SiGe [Pm], neutral Si-on-Ge antisite (site 1 of 4), 32-atom cell / WC / calculated largest eigenvalue gap in the neighborhood of the Fermi level: 0.290 eV / calculated gap between the highest occupied and lowest unoccupied levels: 0.290 eV; vs measured: Si0.5Ge0.5 (alloy, amorphous): optical gap = 1.45 eV (film, hydrogenated a-Si,Ge:H, about 50 at.% Ge, glow discharge, Tauc plot)
cinnabar mercuric telluride [P3$_{1}$21], (10$\bar{1}$0) slab, 5.5 Å thick film / PBEsol+D3(BJ) / calculated VBM–CBM gap: 0.4 eV; vs measured: bulk HgTe (F-43m): band gap = 0.0 eV (300 K)
GeSi$_{2}$N$_{4}$ [P2$_{1}$/m], neutral V$_{\mathrm{N}}$ defect (site 3 of 4), 28 atoms per supercell, pure elements as reference / PBE / E$_{form}$: 4.3 eV
AlCl3 [C2/m], neutral Li interstitial, under +2.4% of biaxial strain in the (001) plane, 32-atom cell, Cl-rich / SevenNet-l3i5+D3(BJ) (machine-learned potential) / E$_{form}$: -2.1 eV
CdInAlO$_{4}$ [Imma] / r²SCAN / a: 6.009 Å / b-axis length: 6.369 Å / unit cell dimension c: 8.889 Å / ρ: 6.213 g/cc / average nearest-neighbor distance: 2.004 Å / mean nearest-neighbour (NN) distance of cadmium for a coordination number of 4: 2.183 Å
NaCl (table salt), neutral V$_{\mathrm{Na}}$ defect, cell size N$_{atoms}$ = 54 / PBEsol+D3(BJ) / net spin magnetic moment per cell: 0.900 Bohr magnetons / largest single-site spin moment (m$_{max}$): 0.095 Bohr magnetons
SnGe$_{2}$SSe$_{2}$ [P3m1] / PBEsol / a: 3.958 Å / unit cell dimension c: 9.911 Å / ρ: 5.606 g/cc / average nearest-neighbor distance: 2.706 Å / minimum nearest-neighbour distance: 2.689 Å
Mn$_{3}$Ir, (0001)-oriented film, approximately 8 Å thick / PBEsol / electron work function: 5.1 eV
MnP-type NiSi [Pnma], (001) surface, 8.3 Å film / PBEsol / average nearest-neighbor distance: 2.251 Å / slab thickness between the outermost nuclei: 6.725 Å / minimum nearest-neighbour distance: 2.211 Å
MgZn$_{3}$O$_{4}$ [Pm], Ni$_{\mathrm{Zn}}$ defect (site 2 of 6), 1 of 12 replaced / PBEsol / substitution energy E$_{sub}$: 2.4 eV
LaTe3 [Cmcm] / PBE+D3(BJ) / enthalpy of formation: -1.1 eV atom⁻¹
Ti$_{2}$Sn$_{2}$S$_{7}$Se [P3m1], neutral V$_{\mathrm{Ti}}$ defect (next to 6 S), 36 atoms per supercell, pure elements as reference / LDA (remark: doubtful: it includes the strain energy of another functional's geometry) / E$_{form}$: 5.5 eV
FeAsS (iron sulfarsenide) [P2$_{1}$/c] / LDA / cell volume per atom: 14 Å^3/atom; vs measured: volume = 14.62 Å³/atom (diffraction)
Si$_{2}$CGe [P$\bar{4}$m2], B$_{\mathrm{C}}$ defect, 25% B substitution / MS2 / DOS within ~0.4 eV of E$_{F}$: 0.206 states/eV per atom
Ga$_{2}$TeSe [R3m], freestanding sheet, 4 ML / LDA (remark: doubtful) / VBM depth below vacuum: 4.4 eV
Mg$_{2}$Ni [I4/mcm], (101) slab, 4.0 Å thick film / LDA / surface energy: 1.2 J/m^2
CsTlI3 [Pm-3m] / PBE / enthalpy of formation: -1.0 eV atom⁻¹
thortveitite-type cadmium pyroarsenate, (110) slab, 5.6 Å thick film / PBE / electron affinity χ: 5.5 eV
MnFeCoNi$_{5}$ [P4/mmm], neutral V$_{\mathrm{Co}}$ defect, cell size N$_{atoms}$ = 32 / PBEsol / average outward displacement of the defect's nearest neighbors: -0.025 Å / largest displacement of a host atom: 0.033 Å
InGaAl2N4 [Pm] / HSE06@PBE / calculated VBM–CBM gap: 3.1 eV
CSi3 [P3m1] / PBE / enthalpy of formation: 0.3 eV atom⁻¹
Pt$_{3}$Pd$_{3}$GeSi$_{2}$ [Amm2] / PET-MAD-S 1.6 (machine-learned potential) / enthalpy of formation: -0.6 eV atom⁻¹
SnCuO2 [P4mm], sheet, 4 layers / PBE+D3(BJ) / DOS within ~0.2 eV of E$_{F}$: 0.329 states/eV per atom
HfS3, sheet / PBEsol / a: 3.569 Å / b-axis length: 5.031 Å / separation of the outermost nuclei along the surface normal: 5.843 Å
Ta$_{2}$W$_{2}$TiC$_{5}$ [I4/mmm] / PBEsol / cell volume per atom: 10 Å^3/atom
WSeTe, sheet / PBE / VBM depth below vacuum: 4.7 eV
WMoN [I41md] / LDA (remark: doubtful: it includes the strain energy of another functional's geometry) / enthalpy of formation: -0.5 eV atom⁻¹
Mg$_{3}$CdS$_{4}$ [R3m], In$_{\mathrm{Cd}}$ defect, doped at 1 in 4, biaxially strained by -1.5% in the (111) plane / PBEsol+D3 / largest single-site spin moment (m$_{max}$): 0.297 Bohr magnetons
CsGaTe2 [C2/c], neutral Li interstitial, 32-atom cell, from the pure elements / RPBE (remark: doubtful: it includes the strain energy of another functional's geometry) / E$_{form}$: 0.4 eV
KLaTi2O6 [I-42m] / r²SCAN / enthalpy of formation: -3.4 eV atom⁻¹
TiSnS$_{3}$Se [P3m1], Br$_{\mathrm{Se}}$ defect, 1 of 4 replaced / r²SCANh (remark: doubtful) / net spin magnetic moment per cell: 0.500 Bohr magnetons / largest single-site spin moment (m$_{max}$): 0.143 Bohr magnetons
MnFeNi [P3m1], (11$\bar{2}$0) slab, 6.1 Å thick film / PBEsol (remark: doubtful) / surface energy: 3.3 J/m^2